Computed values

- ZrTi3Si3Ge (space group Pm): PET-OMat-S (machine-learned potential) average volume per atom 16.0 Å^3/atom
- lithium titanium tungsten fluoride Li2TiWF12 (space group R-3m), under biaxial strain of +1.5% in the (0001) plane: PET-MAD-S 1.6+D3(BJ) (machine-learned potential) average volume per atom 15.6 Å^3/atom
- vacancy-ordered double perovskite cesium hexachlorostannate(IV): DFT (LDA) average volume per atom 27.8 Å^3/atom [lab value: volume 30.78 Å³/atom (diffraction)]
- β-HgS (space group F-43m): DFT (LDA) average volume per atom 24.8 Å^3/atom [lab value: volume 25.05 Å³/atom (diffraction)]
- MgSnO2 (space group P4mm): r2SCAN+rVV10 average volume per atom 17.3 Å^3/atom
- ordered Cs0.5Na0.5H (space group R-3m): PET-OMat-S (machine-learned potential) average volume per atom 22.8 Å^3/atom
- ordered NaBr0.75Cl0.25 (space group Pm-3m): SCAN average volume per atom 24.6 Å^3/atom
- intermetallic TiAg (space group P-6m2): DFT-PBE average volume per atom 17.3 Å^3/atom [lab value: TiAg (P4/mmm): volume 17.17 Å³/atom (diffraction)]
- lithium silver rhodium oxide LiAg3Rh2O6 (space group C2/m), +4.5% axial strain in the [001] direction: DFT-PBE average volume per atom 12.8 Å^3/atom
- platinum diselenide (space group Pa-3): DFT-PBEsol average volume per atom 19.4 Å^3/atom [lab value: PtSe2 (P-3m1): volume 20.18 Å³/atom (diffraction)]
- intermetallic NiCuAl6 (space group P-6m2), under 3 GPa: EAM (force field) average volume per atom 15.8 Å^3/atom
- B1 lead(II) telluride, +2.4% axial strain in the [001] direction: GFN1-xTB (tight binding) average volume per atom 30.9 Å^3/atom [lab value: unstrained PbTe (Fm-3m): volume 33.60 Å³/atom (diffraction)]